DFT results

| Formula | Symmetry | Functional | Volume per atom [Å3/atom] | observed |
|---|---|---|---|---|
| Mg2 S1 Te1 | I-42d, no. 122 | r2SCAN+rVV10 | 27.4 | - |
| Cu2 K1 Se4 Ta1 | Ama2, no. 40 | r2SCAN+rVV10 | 25.3 | volume = 25.52 Å³/atom (diffraction) |
| Pd4 Ti3 | R-3, no. 148 | DFT (r2SCAN) | 15.5 | - |
| Bi1 Mg3 Pd4 | Im-3m, no. 229 | r2SCAN+rVV10 | 16.8 | - |
| gamma2-AuZn3 | - | DFT (r2SCAN) | 15.1 | volume = 15.43 Å³/atom (diffraction) |
| Mo1 Ta1 Te4 | Pmn21, no. 31 | r2SCAN+rVV10 | 26.1 | - |
| ThCr2Si2-type KNi2Se2 | - | DFT (r2SCAN) | 20.2 | volume = 20.49 Å³/atom (300 K, diffraction) |
| N3 Sc2 Y1 | Immm, no. 71 | DFT (r2SCAN) | 12.5 | - |
| 2H-tungsten telluride | - | vdW-DF-cx | 24.8 | - |
| Co1 S6 Ta3 | P6322, no. 182 | r2SCAN+rVV10 | 17.1 | - |
| Ti3SnO | Pm-3m | r2SCAN+rVV10 | 14.8 | - |
| pseudowollastonite-type SrGeO3 | C2/c | hybrid DFT (HSE06) | 16.1 | volume = 15.91 Å³/atom (293 K, diffraction) |
| CuGe2As3 | Cc | DFT (r2SCAN) | 22.0 | - |
| Gd2 Mg1 Ni2 | P4/mbm, no. 127 | DFT (r2SCAN) | 20.5 | - |
| Nb1 O4 Zr1 | C2/m, no. 12 | r2SCANh | 13.9 | - |
| Mn1 S6 Ti2 | P-3m1, no. 164 | r2SCAN+rVV10 | 18.9 | - |
| Pt2 Sc1 | I41/amd, no. 141 | DFT (r2SCAN) | 16.3 | - |
| Ge1 Si1 Te3 | P-1, no. 2 | r2SCAN+rVV10 | 35.0 | - |
| B2 Co5 Hf2 Mn1 | P4/mbm, no. 127 | DFT (r2SCAN) | 11.3 | - |
| K4 O21 Te2 U5 | P-1, no. 2 | DFT (r2SCAN) | 17.1 | - |
| Al1 Mn3 V2 | P-3m1, no. 164 | DFT (r2SCAN) | 13.5 | - |
| Nd11Ru4In9 | Cmmm | DFT (r2SCAN) | 26.2 | - |
| Bi3 Sb1 Te6 | P21/m, no. 11 | hybrid DFT (HSE06) | 36.5 | - |
| Ba1 In1 Zn1 | C2/m, no. 12 | DFT (r2SCAN) | 29.6 | - |
| polar orthorhombic hafnium dioxide | Pca21, no. 29 | DFT (r2SCAN) | 11.1 | HfO2 (P21/c): volume = 11.53 Å³/atom (diffraction) |
| Sr6ScAl(BO3)6 | R-3 | r2SCANh | 11.7 | - |
| Li5YS4 | P2/m | DFT (r2SCAN) | 17.4 | - |
| cubic KOsO3 | - | DFT (r2SCAN) | 11.8 | - |